DFT results

HfZrCoP [P2_1/m] / PW91 / mean atomic volume: 16.5 Å³/atom
LaSb5O12 [R-3m], +0.5% biaxial strain in the (0001) plane / PET-OMat-S (machine-learned potential) / mean atomic volume: 14.7 Å³/atom; vs measured: unstrained LaSb5O12 (R-3m): volume 13.96 Å³/atom (293 K, diffraction)
aluminum nitride / PET-OMAD-S (machine-learned potential) / mean atomic volume: 10.5 Å³/atom; vs measured: volume 10.43 Å³/atom (diffraction)
strontium titanate [R3m] / PBEsol / mean atomic volume: 11.8 Å³/atom; vs measured: SrTiO3 (Pm-3m): volume 11.85 Å³/atom (diffraction)
ordered In0.5Ga0.5P [Pmn2_1], -1% uniaxial strain along [100] / GFN1-xTB (tight binding) / mean atomic volume: 23.9 Å³/atom
Co4B3 [C2/c], +1% uniaxial strain along [100] / PBEsol / mean atomic volume: 8.0 Å³/atom
W4FeNiB4 [C2/m] / PBEsol / mean atomic volume: 10.1 Å³/atom
SiO2 [Ima2], +1.6% biaxial strain in the (001) plane / PET-MAD-S 1.6 (machine-learned potential) / mean atomic volume: 18.4 Å³/atom; vs measured: unstrained SiO2 (P3221): volume 12.56 Å³/atom (diffraction)
Zn3SSeTe [Imm2] / PBEsol / mean atomic volume: 23.1 Å³/atom
PtPdGe2 [Pmc2_1], +2% uniaxial strain along [001] / PBEsol / mean atomic volume: 16.1 Å³/atom
honeycomb sodium iridate, -1.5% biaxial strain in the (001) plane / SevenNet-0 (machine-learned potential) / mean atomic volume: 11.6 Å³/atom
AgGaSSe [P-6m2] / rVV10 / mean atomic volume: 25.4 Å³/atom